At the rVV10 level, NbSnSeS₃ (Pm, monoclinic) shows a computed Eg of 0.00 eV.

According to HSEsol, MoO₃-II (P2₁/m, monoclinic) has a computed Eg of 3.25 eV. Measurements on MoO3 (Pnma) find an optical gap of 3.1 eV (commercial sample, approximate, optical absorption edge).

According to hybrid DFT (HSE06), a (001)-oriented surface of rock salt MgO (film 4.2 angstroms in thickness) has a computed Eg of 4.74 eV. As measured, bulk MgO (Fm-3m) has a band gap of 7.8 eV (direct).

At the DFT-PBE level, a (010) film of YScInN₃ (thickness ≈ 7 Å, indices referred to the ordered cell, Al substituted for the outermost Y) shows a computed Eg of 0.76 eV.

According to DFT-PBE, a (11-20)-oriented surface of CaGa₂As₂ (R-3m, rhombohedral) (film 6.1 angstroms in thickness) has a computed Eg of 0.00 eV.

According to HSE06@PBE, the (001) surface of rock-salt AgCl (Fm-3m) (16.8 Å film) has a computed Eg of 2.49 eV. Experiment gives bulk AgCl (Fm-3m) a band gap of 3.2 eV (indirect).

According to hybrid DFT (HSE06), a sheet of CuCl (P4₂/ncm, tetragonal) (4-layer) has a computed Eg of 3.75 eV. In the lab, bulk CuCl (F-43m) shows a band gap of 3.4 eV.

At the DFT-PBE level, a (10-10)-oriented surface of VMoN₂ (P-3m1, trigonal) (film 7.3 angstroms in thickness) shows a computed Eg of 0.00 eV.

According to hybrid DFT (HSE06), the (001) surface of rutile TiO2 (P42/mnm) (7.4 Å film) has a computed Eg of 3.13 eV. When bulk TiO2 (rutile, P42/mnm) is measured, the band gap is 3.0 eV.

At the HSE06@PBE level, ordered Sn₀.₅Si₀.₅O₂ (Cmmm, orthorhombic) shows a computed Eg of 4.03 eV.

According to HSE06@PBE, a (11-20)-oriented surface of InGaAlAs₃ (P3m1, trigonal) (film 6.2 angstroms in thickness) has a computed Eg of 0.90 eV.

At the PBEsol+D3(BJ) level, a sheet of MgCd₂Cl₆ (P-31m, trigonal) (thickness 1 layer) shows a computed Eg of 4.11 eV.